DFT results

Q: What does DFT-PBEsol give for ordered Ba0.5Sr0.5HfO3 [Amm2, No. 38] (remark: doubtful)?
A: The directionally averaged hole effective mass (harmonic mean) is 1.214 m_e.

Q: What does DFT-r2SCAN give for SnCr2PbO6 [P4mm, No. 99] (remark: doubtful: it includes the strain energy of another functional's geometry)?
A: The formation energy from the elements is -1.74 eV/atom.

Q: What does DFT-r2SCAN give for CoCr3Na4O8 [P2/m, No. 10]?
A: The total magnetic moment per atom is 0.19 μB per atom.

Q: What does DFT-PBEsol give for Cu4KSe3 [P4/mmm, No. 123] (on the lattice of KCu4S3)?
A: The mean distance to the closest neighbouring atom is 2.477 Å and the average first-shell bond length around the Se site is 2.409 Å.

Q: What does PET-OMat-S (machine-learned potential) give for Al7LaN8 [P4/mmm, No. 123] (remark: without LO-TO splitting)?
A: The highest Γ-point phonon frequency is 883 cm^-1.

Q: What does DFT-PBEsol give for CsAlSe2 [Fd-3m]?
A: The V/N is 38.2 A^3/atom.

Task: estimate the DFT-PBEsol result for NaO3Br [P2_13, No. 198] (on the lattice of NaO3Cl).
Answer: static ε_r 6.5
Experimentally, unstrained NaO3Br (P213) has a static permittivity of 5.7 (298 K, at 1 kHz, constant stress).

Task: estimate the rev-vdW-DF2 result for Ge3Si5C5Sn3 [P3m1, No. 156] (+1% uniaxial strain along [1-100]).
Answer: V/N 16.5 A^3/atom

Q: What does PET-MAD-S 1.6 (machine-learned potential) give for A7 antimony?
A: The V/N is 31.7 A^3/atom.
Measurements on it find a volume of 30.14 Å³/atom (diffraction).

Task: estimate the PET-OMat-S (machine-learned potential) result for Ti3NbSi4 [Pmmm, No. 47].
Answer: compression modulus 138 GPa

Task: estimate the SevenNet-l3i5+D3(BJ) (machine-learned potential) result for sodium lanthanum titanate [I-42m, No. 121] (+1.2% biaxial strain in the (100) plane).
Answer: V/N 11.7 A^3/atom

Q: What does HSEsol give for a sheet of CoVS2Br2 (+2.25% biaxial strain in its plane) (remark: doubtful: the run may have ended in a false, metastable or unconverged electronic or spin state)?
A: The largest atomic spin magnetic moment is 1.852 Bohr magnetons.

Task: estimate the DFT-PBE result for PtFe7 [Cmmm, No. 65] (on the lattice of Fe7Co).
Answer: mean density of states in a window of roughly ±0.2 eV centred on E_F 0.931 states/eV per atom, spin polarisation near the Fermi level 23.09 % and largest atomic spin magnetic moment 2.500 Bohr magnetons

Task: estimate the DFT-PBEsol result for bismuth ferrite [R3c, No. 161] (+1% biaxial strain in the (0001) plane) (remark: not the ground state).
Answer: mean density of states in a window of roughly ±0.2 eV centred on E_F 0.615 states/eV per atom, spin polarisation near the Fermi level -61.61 %, largest atomic spin magnetic moment 2.859 Bohr magnetons, strain-induced change in total energy 1.661 meV atom⁻¹ and mean biaxial stress (tension positive) 2.513 GPa
As measured, unstrained BiFeO3 (R3c) has an ordered moment of 3.8 μB (for Fe, approximate).

Q: What does MACE-MPA-0 (machine-learned potential) give for ordered In0.75Al0.25N [C2/m, No. 12]?
A: The formation energy from the elements is -0.03 eV/atom.

Q: What does vdW-DF-cx give for VWS2Se2 [P3m1, No. 156] (+1% biaxial strain in the (0001) plane)?
A: The mean density of states in a window of roughly ±0.2 eV centred on E_F is 0.270 states/eV per atom, the spin polarisation near the Fermi level is -49.93 % and the largest atomic spin magnetic moment is 0.842 Bohr magnetons.

Q: What does PET-MAD-S 1.6 (machine-learned potential) give for AuCs2AsCl6 [P4/mmm, No. 123]?
A: The compression modulus is 27 GPa.

Task: estimate the DFT-PBEsol result for Ca2In3As3 [P4mm].
Answer: compression modulus 44 GPa

Task: estimate the DFT-PBEsol result for GaB4N5 [R3m].
Answer: directionally averaged hole effective mass (harmonic mean) 0.898 m_e

Task: estimate the DFT-PBE result for zeta-dimanganese nitride [Pbcn, No. 60] (+2.4% uniaxial strain along [001]).
Answer: V/N 9.9 A^3/atom

Task: estimate the SCAN result for ordered Sn0.5Ge0.5 [P6_3mc, No. 186].
Answer: V/N 28.8 A^3/atom

Q: What does DFT-PBE give for CuZr [Pm-3m, No. 221] (+0.75% biaxial strain in the (001) plane)?
A: The V/N is 17.5 A^3/atom.

Q: What does r2SCAN+rVV10 give for W2GeSi3 [I41md] (-1% uniaxial strain along [001]) (remark: doubtful)?
A: The mean density of states in a window of roughly ±0.4 eV centred on E_F is 0.112 states/eV per atom.

Task: estimate the PBE+D3(BJ) result for NaK2Cl3 [I4/mmm, No. 139].
Answer: conduction-band effective mass 0.44 m_e